- ZnAs2 [C2221]: r2SCAN+rVV10 V/N 23.9 Å^3/atom [experiment: ZnAs2 (P21/c): volume 23.29 Å³/atom (diffraction)]
- monoclinic Hf<sub>2</sub>Mo<sub>3</sub>C<sub>4</sub> [C2/m, #12]: DFT-PBEsol V/N 12.0 Å^3/atom
- trigonal ordered Rb<sub>0.25</sub>Li<sub>0.75</sub>NbO<sub>2</sub> [P-3m1, #164]: DFT (r2SCAN) V/N 10.5 Å^3/atom
- tetragonal ThOsSi<sub>3</sub> [I4mm, #107]: DFT (r2SCAN) V/N 17.9 Å^3/atom
- Cs2NaYCl6 [Fm-3m]: DFT (r2SCAN) V/N 31.0 Å^3/atom [experiment: volume 30.97 Å³/atom (diffraction)]
- tetragonal BaIr<sub>6</sub>B<sub>2</sub> [P4/mmm, #123]: DFT-PBE V/N 16.3 Å^3/atom
- trigonal RbNaZrF<sub>6</sub> [P3m1, #156]: DFT-PBEsol V/N 16.5 Å^3/atom
- rhombohedral InHf<sub>2</sub>Te<sub>4</sub> [R3m, #160]: r2SCAN+rVV10 V/N 30.0 Å^3/atom
- ZrSn2O6 [Pbcn]: DFT (r2SCAN) V/N 12.1 Å^3/atom
- anatase titanium dioxide [I4<sub>1</sub>/amd, #141]: DFT (r2SCAN) V/N 11.4 Å^3/atom [experiment: volume 12.01 Å³/atom (diffraction)]
- cubic La<sub>2</sub>PtIn [Fm-3m, #225]: DFT-PBE V/N 27.9 Å^3/atom
- barium hexafluorostannate [R-3m]: DFT (r2SCAN) V/N 15.1 Å^3/atom
- monoclinic Rb<sub>2</sub>SrHgF<sub>6</sub> [P2<sub>1</sub>/c, #14]: DFT (LDA) V/N 17.8 Å^3/atom
- tetragonal V<sub>3</sub>Cu<sub>11</sub>Sb<sub>2</sub> [P4mm, #99]: DFT (LDA) V/N 12.4 Å^3/atom
- trigonal CsAc<sub>2</sub>Te<sub>3</sub> [P-3m1, #164]: DFT (r2SCAN) V/N 43.3 Å^3/atom
- tetragonal Sr<sub>3</sub>BN<sub>3</sub> [P4/mmm, #123]: DFT (r2SCAN) V/N 17.6 Å^3/atom
- cubic WSeBr [F-43m, #216]: DFT (r2SCAN) V/N 22.4 Å^3/atom
- hexagonal ZrTi<sub>2</sub>B<sub>6</sub> [P6/mmm, #191]: DFT (r2SCAN) V/N 9.2 Å^3/atom
- Li2Ca2O3 [Immm]: DFT (r2SCAN) V/N 12.0 Å^3/atom
- tetragonal CaPtAlSi<sub>2</sub> [I4mm, #107]: DFT (r2SCAN) V/N 18.4 Å^3/atom
- tetragonal BaLa<sub>2</sub>ZnO<sub>5</sub> [I4/mcm, #140]: DFT (r2SCAN) V/N 15.3 Å^3/atom [experiment: volume 15.38 Å³/atom (diffraction)]
- Sr3GaAlAs4 [C2]: r2SCAN+rVV10 V/N 26.7 Å^3/atom
- trigonal Ti<sub>2</sub>Hg<sub>2</sub>C [P-3m1, #164]: DFT (r2SCAN) V/N 16.1 Å^3/atom
- monoclinic Rh<sub>3</sub>Si<sub>2</sub>Te<sub>4</sub> [P2<sub>1</sub>/c, #14]: DFT (r2SCAN) V/N 20.3 Å^3/atom